Simulation summary

formula  space group  theory  remark  heat of formation [eV/atom]  measured
HfTa2Zr3N6  P-6m2  r²SCAN  -  -1.64  -
Cs2Li2TiTe4  C222  DFT-LDA  doubtful: it includes the strain energy of another functional's geometry  -0.99  -
La3YO4F4  I4mm  SCAN+rVV10  -  -4.27  -
Na2PdO2  Cmc21  MACE-MPA-0 (machine-learned potential)  -  -1.21  -
lanthanum trialuminide  No. 166  GGA-PBEsol  -  -0.40  LaAl3 (P63/mmc): formation enthalpy -176 kJ/mol (powder, direct calorimetry)
SrO  Pm-3m  RPA@r²SCAN  -  -2.65  SrO (NaCl type, Fm-3m): formation enthalpy -3.068 eV/atom (298 K)
BaRhCu2  R3m  r²SCAN  -  -0.12  -
Li₂ZnThTe₄  No. 10  r²SCAN+SOC  -  -1.00  -